First-principles data

CoNi$_4$As$_2$ [Pnnm] by r²SCAN → volume 13 A^3/atom
KCrF6 [R-3] by r²SCAN → formation enthalpy -2.7 eV atom⁻¹
PbHfO$_3$ (lead hafnium oxide) [C2/m] by r²SCAN → volume 15 A^3/atom [experiment: PbHfO3 (Pbam): volume 13.97 Å³/atom (diffraction)]
NpNi4Si [Cmmm] by r²SCAN → volume 13 A^3/atom
BaNiO2 [Fdd2] by r²SCAN+U → formation enthalpy -1.9 eV atom⁻¹
Pr$_2$MgIrO$_6$ [P2$_1$/c] by r²SCAN → density 8.02 g/cm^3, formation energy ΔE$_{cp}$ relative to the most competing phases -15 meV per atom
K$_4$P$_2$O$_7$ (tetrapotassium diphosphate) [Amm2] by r²SCAN → formation enthalpy -2.4 eV atom⁻¹ [experiment: K4P2O7 (phase not stated): formation enthalpy -3202 kJ/mol, or -2.553 eV/atom]
Na$_3$LaSb$_2$ [Amm2] by r²SCAN+rVV10 → magnetic moment 0.0 μB per atom